Computed values

crystal  symmetry  method  formation energy from the elements [eV/atom]  experimental value
ReNiP  P-62m  r2SCAN  -0.30  -
fluorite-type dibismuth tetroxide  -  PBE  -0.84  -
Rh$_{3}$SnB  Pm$\bar{3}$m, no. 221  r2SCAN  -0.40  -
Ca$_{7}$Ag$_{4}$Si$_{4}$  Imm2, no. 44  r2SCAN  -0.43  -
TmCuIn  P$\bar{6}$2m, no. 189  r2SCAN  -0.49  -
BaCaAs  I4/mmm, no. 139  r2SCAN+rVV10  -1.18  -
TlNi2S2  I4/mmm  PBE  -0.33  -
La$_{2}$NiRu  Pm$\bar{3}$m, no. 221  r2SCAN  -0.16  -
LaYNiI  Pnma, no. 62  r2SCAN+rVV10  -0.77  -
Ti$_{2}$CCl$_{2}$  R$\bar{3}$m, no. 166  rev-vdW-DF2  -1.55  -
TmIr2P2  P4/nmm  r2SCAN  -1.06  -
Pb$_{2}$PdF$_{6}$  C2/m, no. 12  r2SCAN  -2.16  -
RbCuH2  P4/mmm  r2SCAN  -0.04  -
metaarsenious acid  Iba2, no. 45  r2SCAN  -1.15  -
KAgMg2Cl6  Pmc21  r2SCAN+rVV10  -1.91  -
Na$_{2}$SnS$_{3}$  C2/c, no. 15  r2SCAN  -0.96  -
Cs$_{2}$CaI$_{4}$  I4/mmm, no. 139  r2SCAN+rVV10  -1.81  -
tetragonal zirconium oxide sulfide  P4/nmm, no. 129  r2SCAN  -2.77  -
pyrochlore-type lead(II) titanate  -  r2SCAN+rVV10  -2.39  PbTiO3 (P4mm): formation enthalpy = -1194 kJ/mol (298 K, Kubaschewski's thermochemical tables)
CaTiB2O6  C2/c  r2SCAN  -3.00  -
InSnF$_{3}$  P2$_{1}$2$_{1}$2$_{1}$, no. 19  optB86b-vdW  -2.10  -
CoNi$_{2}$Cu$_{2}$  I4/mmm, no. 139  r2SCAN  0.02  -
BaGe4O9  P-6c2  r2SCAN  -2.08  -
LiPtGa$_{2}$  Fm$\bar{3}$m, no. 225  PBE  -0.61  -